GaSn (No. 119), (1 0 0) surface, film 11.1 angstroms in thickness by LDA (remark: doubtful: it includes the strain energy of another functional's geometry) → surface energy 0.47 J/m²
NaYF4 (R-3m), (11-20) surface, 3.9 Å film by PBEsol → electron affinity 1.70 eV
CaPd2P2 (No. 139), neutral missing Pd atom (v(Pd)), 25 atoms per supercell, pure elements as reference by PET-OMAD-S (machine-learned potential) → formation energy 1.02 eV
TaSi2 (No. 139), (0 0 1) surface, film 12.3 angstroms in thickness by PBEsol → surface energy 2.16 J/m²
Sc3Ga2N5 (No. 139) by PBEsol → formation energy -1.26 eV per atom
ZrN (No. 71) by r2SCAN → density of states within about 0.4 eV of the Fermi level 0.315 states/eV per atom
cubic BAs (F-43m), (110) surface, 11.8 Å film by HSE03 → ionization energy 5.46 eV
diamond-cubic Ge (Fd-3m), (001) surface, 10.1 Å film, hydrogen-capped by PBE → electron affinity 3.86 eV
wurtzite MgSe, (11-20) surface, film 10.5 angstroms in thickness by PW91 → calculated smallest direct gap 2.844 eV; vs experiment: bulk MgSe (zincblende, F-43m): band gap 4.0 eV
NbV2MoO6 (R3) by PBE+D2 (remark: doubtful) → magnetic moment 0.28 μB per atom
Mg2Zn2S3Se (No. 156), (11-20) surface, film 7.9 angstroms in thickness by r2SCAN → electron affinity 3.06 eV
ScAlBr4Cl2 (No. 2) by MS2 (remark: doubtful: it includes the strain energy of another functional's geometry) → formation energy -1.60 eV per atom
L12 AuAg3 (Pm-3m) by PBE+D4 → calculated band gap 0.00 eV
Ti4CrWN6 (C2/m) by LDA (remark: doubtful: it includes the strain energy of another functional's geometry) → formation energy -1.62 eV per atom
BiSbS2I2 (No. 31) by PBE+D4 (remark: doubtful: it includes the strain energy of another functional's geometry) → formation energy -0.61 eV per atom
ZnTe (No. 216) by LDA → volume 26.6 Å³ per atom; vs experiment: volume 28.22 Å³/atom (diffraction)
corundum-type Ti2O3 (No. 167), (0001) surface, film 4.7 angstroms in thickness by MACE-MPA-0 (machine-learned potential) → surface energy 1.24 J/m²
kesterite Cu2ZnSiSe4, Ga-on-Zn substitution (Ga(Zn)), 1 out of 4 by AM05 (remark: doubtful: it includes the strain energy of another functional's geometry) → substitution energy 1.20 eV
SrCu2As2 (No. 139) by PBEsol → lattice constant a 4.142 Å, lattice constant c 10.78 Å, density 6.546 g/cm³, mean distance to the nearest neighbour 2.608 Å, shortest distance between two atoms 2.450 Å; vs experiment: a = 4.272, c = 10.2 Å (ThCr2Si2-type tetragonal, 300 K, powder XRD)
TiPtSi2 (No. 6), Ag-on-Pt substitution (Ag(Pt)) (site 2 of 4), 1 out of 8 by r2SCAN → density of states within about 0.4 eV of the Fermi level 0.502 states/eV per atom
A-type Lu2O3, (0001) surface, film 17.3 angstroms in thickness by PBE → mean distance to the nearest neighbour 2.221 Å, distance between the film's outermost nuclei 15.72 Å, shortest distance between two atoms 2.143 Å
BiSb3S2Te4 (Cm), neutral Te vacancy (site 3 of 4), 30-atom cell by PBE+D3(BJ) → mean outward shift of the defect site's first shell of neighbours -0.177 Å, largest shift of a host atom 0.537 Å
SrFe2As2 (No. 139) by PBE (remark: doubtful) → lattice constant a 3.976 Å, lattice constant c 11.64 Å, density 6.304 g/cm³, mean distance to the nearest neighbour 2.517 Å, mean distance from Sr to its 22 nearest neighbours 3.574 Å; vs experiment: a = 3.924, c = 12.364 Å (diffraction), density 6.098 g/cm³ (ThCr2Si2 type, single crystal, 250 K, single-crystal x-ray diffraction)
InGaS2 (No. 31), (1 0 0) surface, film 5.7 angstroms in thickness by rev-vdW-DF2 (remark: doubtful: it includes the strain energy of another functional's geometry) → surface energy 0.77 J/m²